Calculated properties

TiZr₂N₃ in #164 by PET-OMAD-S (machine-learned potential) → V/N 11.0 Å^3/atom
Cd₃SeTe₂ in #8, -0.5% uniaxial strain parallel to [001] by DFT (PBEsol) → V/N 32.1 Å^3/atom
KAs₄O₆I in #191 by DFT (PBE) → V/N 20.0 Å^3/atom [experimental value: volume = 18.35 Å³/atom (diffraction)]
CuAuO₂ in #166 by DFT (PBE) → V/N 14.6 Å^3/atom
B1 AlN by r2SCAN meta-GGA → V/N 8.2 Å^3/atom [experimental value: AlN (P63mc): volume = 10.43 Å³/atom (diffraction)]
MgMnO3 in Pm-3m by r2SCAN meta-GGA → V/N 10.0 Å^3/atom
ZrWC₂ in #187, ε_biax = +1.2% in the (0001) plane by r2SCAN meta-GGA → V/N 12.0 Å^3/atom
ordered Ga₀.₇₅Al₀.₂₅N in #6, at a pressure of 4 GPa by DFT (PBEsol) → V/N 10.9 Å^3/atom
CdZn₂S₂Te in #156, ε_biax = +0.5% in the (11-20) plane by Stillinger-Weber (force field) → V/N 24.3 Å^3/atom
Li₂AlPTe in #123 by r2SCAN meta-GGA → V/N 19.6 Å^3/atom
Ga₂AlSb₃ in #44 by MACE-MPA-0 (machine-learned potential) → V/N 29.8 Å^3/atom
LaZn₂InAs in #129 by DFT (PBEsol) → V/N 21.2 Å^3/atom